DFT results

ordered Mg₀.₂₅Zn₀.₇₅S (Pmn2₁)
functional: GLLB-SC
computed band gap: 4.21 eV
experimental value: Mg0.25Zn0.75S (alloy, P63mc): band gap = 3.95 eV (film, 300 K, optical transmission)

fluorite-type CoSi2 (Fm-3m), (110) surface, 7.5 Å film
functional: rev-vdW-DF2
remark: doubtful: it includes the strain energy of another functional's geometry
surface formation energy: 1.96 J/m^2

Pd (Fm-3m), (001) surface, 9.7 Å film
functional: r²SCAN+SOC
density of electronic states g(E) within roughly 0.2 eV on either side of the Fermi level: 1.914 states/eV per atom

CdPO₃ (R3)
functional: PBE+D3(BJ)
volume: 16.9 Å3/atom

SnGe₂Te₃ (Cm), Va_Ge⁰ center (site 2 of 2), supercell size: 24 atoms, reference: pure elements
functional: DFT-LDA
remark: doubtful: it includes the strain energy of another functional's geometry
defect formation energy: 0.70 eV

(001)-oriented CrGeTe₂ surface (Pnnm), 8.1 Å slab
functional: PET-OMat-S (machine-learned potential)
surface formation energy: 0.29 J/m^2

Ba2TiSnO6 (Fm-3m)
functional: RPBE
remark: doubtful
hole effective mass mh* harmonically averaged over directions: 1.126 m0

RbLaAu4O8 (I-4)
functional: HSE06@PBE
computed largest energy gap near the Fermi level: 3.150 eV
computed highest occupied to lowest unoccupied eigenvalue gap: 3.150 eV

InAlO₃ (R32), N_O center (next to 2 Al and 2 In), 1-in-24 replacement
functional: PBEsol+D3(BJ)
computed largest energy gap near the Fermi level: 1.450 eV
computed highest occupied to lowest unoccupied eigenvalue gap: 0.548 eV

(010)-oriented CoCuSi₂ surface (Pmc2₁), 5.6 Å slab
functional: GGA-PBEsol
density of electronic states g(E) within roughly 0.2 eV on either side of the Fermi level: 0.632 states/eV per atom

Al2PAs (R3m)
functional: GGA-PBEsol
hole effective mass mh* harmonically averaged over directions: 0.277 m0
GH: 42.30 GPa
VRH Young's modulus: 107.7 GPa
elastic tensor component C11: 143.9 GPa
elastic tensor component C12: 51.38 GPa

AgSn₂ (Fm3̄m), Ga_Sn center, 1-in-16 replacement
functional: MACE-MPA-0 (machine-learned potential)
energy of substitution: 0.05 eV

LaYO3 (P3m1)
functional: MACE-MPA-0 (machine-learned potential)
ΔHf: -3.60 eV/atom

ordered In₀.₅Ga₀.₅AlO₃ (Cm), Oᵢ⁰ center, simulation box of 30 atoms
functional: revPBE
computed largest energy gap near the Fermi level: 2.823 eV
computed highest occupied to lowest unoccupied eigenvalue gap: 2.823 eV

SiGe2N4 (P21/m), neutral Ge vacancy (site 1 of 2), 28-atom cell
functional: GGA-PBEsol
average outward movement of the atoms coordinating the defect site: 0.065 Å
max. displacement of host atoms: 0.191 Å

(010)-oriented PtPd₃Ni₂Si₃ surface (Amm2), 21.1 Å slab
functional: DFT-LDA
WF: 4.82 eV